First-principles data

compound  space group  functional  computed electronic band gap [eV]  measured
Al2SiO5  #15  r2SCAN  6.21  Al2SiO5 (Pnma): band gap 9.1 eV (single crystal, XPS valence edge plus core-level electron energy loss onset)